La3OsO7 (Cmcm): theory against experiment

### Néel temperature
| source | value | notes |
|---|---|---|
| r2SCAN | 46 K | calculated |
| experiment | 45 K | by magnetisation, on a polycrystal |